DFT results

Formula	Space group	Case	Method	Remark	Result	experiment
orthorhombic CaLaAuSi3	Amm2, orthorhombic	on the lattice of BaLaAuSi3	rSCAN	doubtful	average DOS within approximately ±0.4 eV of the Fermi level 0.368 states/eV per atom	-
Cr3CoPdNi	P4mm	-	DFT (PBE)	doubtful	cell volume per atom 12.6 Å^3/atom	-
Zr3Si3N8	R3	-1.2% biaxial strain in the (0001) plane	DFT (r2SCAN)	-	a-axis lattice constant 9.131 Å; unit cell dimension c 6.761 Å; theoretical density 4.796 g/cm³; average nearest-neighbour interatomic distance 1.799 Å; smallest first-neighbour distance of nitrogen 1.696 Å; distance from N to its farthest first-shell neighbor 1.974 Å	-
wurtzite aluminum phosphide	P63mc, hexagonal	-2% uniaxial strain along [1-100]	BLYP	-	cell volume per atom 21.8 Å^3/atom	-
Sn3PbS2Se2	-	sheet, +4.5% biaxial strain in its plane	PET-OMat-S (machine-learned potential)	-	E(ε) − E(0) 22.72 meV atom⁻¹; avg. in-plane σ2D (tension > 0) 1.473 N/m	-
monoclinic PtWS4	P2/m, monoclinic	-	rev-vdW-DF2	-	cell volume per atom 18.9 Å^3/atom	-
half-Heusler lithium zinc arsenide	F-43m, cubic	-	rSCAN	-	cell volume per atom 17.2 Å^3/atom	-
fluorite calcium fluoride	-	-2% biaxial strain in the (001) plane	DFT (PBEsol)	-	theoretical density 3.338 g/cm³; average nearest-neighbour interatomic distance 2.328 Å; smallest first-neighbour distance of fluorine 2.328 Å; distance from F to its farthest first-shell neighbor 2.328 Å; lattice strain perpendicular to the (001) planes 1.226 %	unstrained CaF2 (fluorite, Fm-3m): density = 3.2 g/cm³ (colorless)
tetragonal IrMn	P4/mmm, tetragonal	-3% uniaxial strain along [110]	DFT (PBEsol)	doubtful	largest on-site spin moment 1.026 μ_B	-
monoclinic In3GaN4	Pm, monoclinic	-	MACE-MPA-0+D3(BJ) (machine-learned potential)	-	cell volume per atom 14.6 Å^3/atom	-
hexagonal boron phosphide	P63/mmc, hexagonal	-	GFN1-xTB (tight binding)	-	calculated bandgap energy 0.24 eV	BP (F-43m): band gap = 2.2 eV (powder, optical spectroscopy)
trigonal Cd2HgTe3	P3m1, trigonal	+1.5% shear strain between [1-100] and [11-20]	DFT (r2SCAN)	-	average nearest-neighbour interatomic distance 2.838 Å; smallest first-neighbour distance of mercury 2.844 Å; distance from Hg to its farthest first-shell neighbor 2.849 Å	-
dolomite-type BaB2TiO6	R-3, rhombohedral	+1% uniaxial strain along [0001]	DFT (PBEsol)	-	static k value 18.0	unstrained BaB2TiO6 (R-3): static permittivity = 11.5 (ceramic, microwave frequency)
tetragonal CuIn2Te4	I-4, tetragonal	+2% biaxial strain in the (100) plane	DFT (PBEsol)	-	unit cell dimension c 12.26 Å; theoretical density 6.107 g/cm³; average nearest-neighbour interatomic distance 2.622 Å; smallest first-neighbour distance of indium 2.800 Å; distance from In to its farthest first-shell neighbor 2.817 Å; lattice strain perpendicular to the (100) planes -2.408 %	-
trigonal Mg8SSe4Te3	P3m1, trigonal	-	PET-OMat-S (machine-learned potential)	-	lowest optical phonon frequency at Γ (imaginary shown as negative) 19.15 cm^-1	-
hexagonal ScIn2P2Sb	P-6m2, hexagonal	-	PBE+D3(BJ)	-	average DOS within approximately ±0.2 eV of the Fermi level 0.361 states/eV per atom	-
monoclinic ZrTa4C5	C2/m, monoclinic	-	DFT (r2SCAN)	-	average DOS within approximately ±0.2 eV of the Fermi level 0.266 states/eV per atom	-
orthorhombic Ta3CN2	Amm2, orthorhombic	-	LAK	-	average DOS within approximately ±0.2 eV of the Fermi level 0.207 states/eV per atom	-
monoclinic Co3PdSiGe	Pm, monoclinic	-	DFT (PBE)	-	theoretical density 8.739 g/cm³; average nearest-neighbour interatomic distance 2.363 Å; a-axis lattice constant 5.206 Å; unit-cell edge length b 3.807 Å; unit cell dimension c 7.361 Å; conventional unit-cell parameter β 90.11 deg	-
Hf3SnS8	I-42m	-	WC	-	calculated smallest valence-to-conduction band gap at the same k-point 1.167 eV	-
hexagonal MoRh	P-6m2, hexagonal	-	DFT (PBE)	-	cell volume per atom 14.9 Å^3/atom	-
bismuth telluroiodide	-	sheet, +0.75% biaxial strain in its plane	PBEsol+D3	-	E(ε) − E(0) 0.700 meV atom⁻¹; avg. in-plane σ2D (tension > 0) 0.290 N/m	-
monoclinic TaWGe2Si2	C2/m, monoclinic	+2% biaxial strain in the (010) plane	DFT (PBEsol)	doubtful: the k-mesh, or the interpolation on it, may be too coarse	average DOS within approximately ±0.2 eV of the Fermi level 0.279 states/eV per atom	-
monoclinic Pt2TeSe3	P2/m, monoclinic	+1% biaxial strain in the (001) plane	PBE+D3(BJ)	-	E(ε) − E(0) 2.306 meV atom⁻¹; mean in-plane stress (negative in compression) 1.780 GPa	-